PET-OMat-S (machine-learned potential) gives InGa₂ (I4/mmm) a V/N of 22.2 Å^3/atom.
GFN1-xTB (tight binding) predicts that W3NbSe8 (P-6m2) has an elastic stiffness coefficient c33 of 87.44 GPa, an elastic stiffness coefficient c44 of 9.43 GPa and a ν_VRH of 0.273.
PBEsol gives MgV₂S₄ (Fd3̄m) (spin arrangement: tetrahedral) a highest spin moment of any atom of 1.642 μB, a total energy difference ΔE relative to the FM-initialised state of 16.18 meV per V atom and a D(E) averaged from about 0.4 eV below to about 0.4 eV above EF of 0.828 states/eV per atom.
r²SCAN gives Co₄Sb₄SeS₃ (R3) an effective mass of electrons of 2.69 m₀.
r²SCAN gives TiNiAl (P6₃/mmc) (fixed TiPdAl cell) a D(E) averaged from about 0.2 eV below to about 0.2 eV above EF of 0.821 states/eV per atom, a spin polarisation in the vicinity of the Fermi level of -4.62 % and a highest spin moment of any atom of 0.277 μB.
r²SCAN predicts that PdNi₆Co₃Sn₂ (P3̄m1) (fixed PdNi₆Au₃Sn₂ cell) has a total magnetic moment per atom of 0.68 μB per atom.
RPA@PBEsol predicts that Co₃Ni (P6₃/mmc) (pressure: 8 GPa) (remark: doubtful: it includes the strain energy of another functional's geometry) has a H − H(P6̄m2) of -32.82 meV/atom.
LDA predicts that C17H15NO4 (P1) (remark: doubtful) has an orientationally averaged effective hole mass (harmonic average) of 6.333 m₀.
PET-OMat-S (machine-learned potential) predicts that In2PAs (P-3m1) has a Voigt–Reuss–Hill shear modulus of 12.33 GPa, a VRH Young's modulus of 34.67 GPa, an elastic stiffness coefficient c11 of 81.13 GPa, an elastic stiffness coefficient c12 of 53.23 GPa, an elastic stiffness coefficient c13 of 44.41 GPa and an elastic stiffness coefficient c33 of 108.8 GPa.
sX-LDA gives antifluorite dipotassium monoxide (Fm3̄m) a calculated Eg (direct) of 3.191 eV.
HSE06 predicts that LiScPdNi (F4̄3m) (fixed MgScPdNi cell) has a D(E) averaged from about 0.2 eV below to about 0.2 eV above EF of 0.380 states/eV per atom and a highest spin moment of any atom of 0.001 μB.
r²SCAN predicts that B2 VRu (pressure: 16 GPa) has a V/N of 12.6 Å^3/atom. Measurements on VRu (Pm-3m) at ambient pressure find a volume of 13.37 Å³/atom (diffraction).
rVV10 predicts that C₂H₁₀N₂OSe₃W (P2₁/c) (remark: without LO-TO splitting) has a highest phonon wavenumber at q = 0 (without LO–TO splitting) of 3146 1/cm.
PET-OMAD-S (machine-learned potential) predicts that Cd₃Zn₅Se₄Te₄ (R3m) (-0.75% [0001] uniaxial strain) has an E_strain of 0.331 meV/atom and a uniaxial stress (tension positive) of -0.537 GPa.
PBEsol gives Ni₂In₃Bi (Fmm2) a compression modulus of 93 GPa.
AM05 gives Ge2TeS3 (C2) an effective mass of electrons of 0.80 m₀.
MVS predicts that D03 trimanganese silicide ((001) in-plane biaxial strain of +0.5%) has a total magnetic moment per atom of 1.77 μB per atom.
PBEsol predicts that Ca₂Al₃Ga₅ (Pm) has a heat of formation of -0.34 eV atom⁻¹.
LDA gives B8 magnesium telluride (uniaxial ε_[11̄00] = +1%, ε⊥ = 0) a calculated band gap of 0.71 eV. Experiment gives unstrained MgTe (phase not stated) a band gap of 3.49 eV.
LDA gives BiTeF (P63mc) a calculated band gap of 0.74 eV.
r²SCAN predicts that ZnNbF₆ (Fm3̄m) ((001) in-plane biaxial strain of -1.5%) has a ρ of 3.639 g/cm^3, an average nearest-neighbour interatomic distance of 1.969 Å, a minimum distance from Zn to its nearest neighbors of 1.968 Å, a longest Zn–X distance (X = first-shell neighbor) of 2.038 Å and an εzz (z normal to the (001) plane) of 0.607 %.
r²SCAN predicts that PtPd₂Zn₆ (C2/m) ((001) in-plane biaxial strain of -0.75%) has a longest Pd–X distance (X = first-shell neighbor) of 2.866 Å and an εzz (z normal to the (001) plane) of 1.234 %.
PBEsol predicts that BaVNiP₂ (I4̄m2) ((001) in-plane biaxial strain of +1%) has an E_strain of 1.641 meV/atom and an average in-plane stress (σxx + σyy)/2 (tensile > 0) of 1.521 GPa.
PBEsol gives Ba₄RhAu (C2/m) a Debye characteristic temperature from elastic data of 100.6 K.